First-principles data

compound & space group & measured & method & result \\
\hline
LiHSe (lithium hydroselenide) & P4/nmm, tetragonal & - & r²SCAN+rVV10 & net magnetization 0.00 Bohr magnetons per atom \\
B6C6Sc5 & P-31m, trigonal & - & GGA-PBE & volume 9.2 Å³/atom \\
Rb34S24Sr7 & P1, triclinic & - & HSE06, on r²SCAN's cells & HSE06 hydrostatic gap deformation potential ∂Eg/∂ln V -2.40 eV; HSE06 band gap pressure coefficient 137 meV per GPa \\
LiMgPO4 (lithium magnesium orthophosphate) & Pnma, orthorhombic & volume = 10.05 Å³/atom (diffraction) & r²SCAN0 & volume 9.8 Å³/atom \\
SbSI (antimony sulphoiodide) & Pnma, orthorhombic & SbSI (phase not stated): formation enthalpy = -25.4 kcal/mol (vapour pressure measurement) & r²SCAN & formation enthalpy -0.35 eV atom⁻¹ \\
DyNaPt4 & F-43m, cubic & - & GGA-PBE & ρ 14.49 g/cc; E_hull (compound itself excluded from the hull) -51 meV atom⁻¹; total density of states (TDOS) at EF 0.91 per eV per atom \\
BrHSi2 & P3m1, trigonal & - & optB86b-vdW & volume 21.8 Å³/atom \\
Ba2Cu4S10Zr3 & C2/m, monoclinic & - & GGA-PBEsol & net magnetization 0.00 Bohr magnetons per atom \\
Lu5Pb3 & P6_3/mcm, hexagonal & - & r²SCAN & ρ 11.49 g/cc; energy of cohesion 4.35 eV atom⁻¹; total density of states (TDOS) at EF 0.493 per eV per atom \\
WS2 & R-3m & WS2 (hexagonal, P63/mmc): formation enthalpy = -259.4 kJ/mol (298 K) & r²SCAN+rVV10 & formation enthalpy -0.90 eV atom⁻¹ \\
Ni3O12Sr2Te2 & C2, monoclinic & - & r²SCAN+U & net magnetization 0.00 Bohr magnetons per atom \\
SiH4F2·H2O & P2_1, monoclinic & - & r²SCAN+D4 & ρ 1.24 g/cc \\
As2CaCd2 & P-3m1, trigonal & density = 5.74 g/cm³ (CaAl2Si2 type, X-ray density, X-ray diffraction) & HSEsol & calculated smallest direct gap 0.97 eV; ρ 5.86 g/cc; E_hull (compound itself excluded from the hull) -96 meV atom⁻¹ \\
half-Heusler BiPdSc & - & - & r²SCAN+rVV10 & ρ 8.95 g/cc; E_hull (compound itself excluded from the hull) -140 meV atom⁻¹; energy of cohesion 4.65 eV atom⁻¹ \\
I3LiNi & P6_322, hexagonal & - & r²SCAN+rVV10 & formation enthalpy -0.68 eV atom⁻¹ \\
Tl2GaAlTe4 & I-42m & - & r²SCAN & volume 31.9 Å³/atom \\
KIF5(HF2) & Amm2 & - & r²SCAN & formation enthalpy -1.95 eV atom⁻¹ \\
Cs3GdI6 & R-3 & - & GGA-PBE & largest local moment 6.91 μ_B; μ0M 0.13 T; energy of the lowest non-ferromagnetic order relative to the ferromagnetic state 0.0 meV per magnetic atom \\
ScPO4 (scandium(III) phosphate) & F-43m, cubic & ScPO4 (pretulite, I41/amd): density = 3.71 g/cm³ (calculated from X-ray cell) & r²SCAN & ρ 1.79 g/cc; E_hull (compound itself excluded from the hull) 154 meV atom⁻¹; energy of cohesion 6.14 eV atom⁻¹ \\
Bi3Na7O10 & P-1, triclinic & - & r²SCAN & net magnetization 0.00 Bohr magnetons per atom \\
α-B2O3 & P3121 & B2O3 (amorphous): Young's modulus = 17 GPa; B2O3 (amorphous, glass): shear modulus = 6.55 GPa (298 K) & r²SCAN+rVV10 & shear modulus G 58 GPa; elastic modulus (E) 131 GPa \\
AgCoLa2O6 & P2_1/c, monoclinic & - & GGA-PBE & formation enthalpy -2.00 eV atom⁻¹ \\
RbMg8Se8Br & Amm2 & - & DD-r²SCANH with spin-orbit coupling & Eg^dir − Eg (DD-r2SCANH) 0.03 eV \\
Ba2NO3Ta & Cmc2_1, orthorhombic & - & r²SCAN & electronic dielectric permittivity εel (r2SCAN meta-GGA) 5.23 \\
BrLuTe & P4/mmm, tetragonal & - & r²SCAN+rVV10 & volume 32.3 Å³/atom \\
manganese orthostannate spinel & - & saturation moment per atom = 0.05 μB (spinel, 0 K) & r²SCAN+U & net magnetization 0.00 Bohr magnetons per atom \\
CrRaSe3 & Pnma, orthorhombic & - & GGA-PBEsol & formation enthalpy -1.05 eV atom⁻¹ \\
ErReSi & Cmcm, orthorhombic & - & r²SCAN & ρ 11.66 g/cc; E_hull (compound itself excluded from the hull) 100 meV atom⁻¹; total density of states (TDOS) at EF 0.68 per eV per atom \\
YAgS2 & I41md & - & HSE & formation enthalpy -1.51 eV atom⁻¹ \\
LiBe6 & P-6m2 & - & r²SCAN & volume 8.8 Å³/atom \\
ScO2 (scandium dioxide) & P4_2/mnm, tetragonal & - & GGA-PBE & net magnetization 0.33 Bohr magnetons per atom \\
Ni3O4 & Imma, orthorhombic & - & r²SCAN+U+rVV10 & net magnetization 0.00 Bohr magnetons per atom \\